Computed values

mitrofanovite Pt3Te4 [R-3m, No. 166]
functional: r2SCAN+rVV10
volume: 24 Å³/atom
lab value: volume 23.21 Å³/atom (diffraction)

trigonal GaSeSi2 [P-3m1, No. 164]
functional: r2SCAN+rVV10
volume: 22 Å³/atom

monoclinic BGeLi3O5 [P21, No. 4]
functional: GGA-PBE
volume: 9 Å³/atom

rhombohedral B2BiLiO6 [R-3, No. 148]
functional: r²SCAN
volume: 10 Å³/atom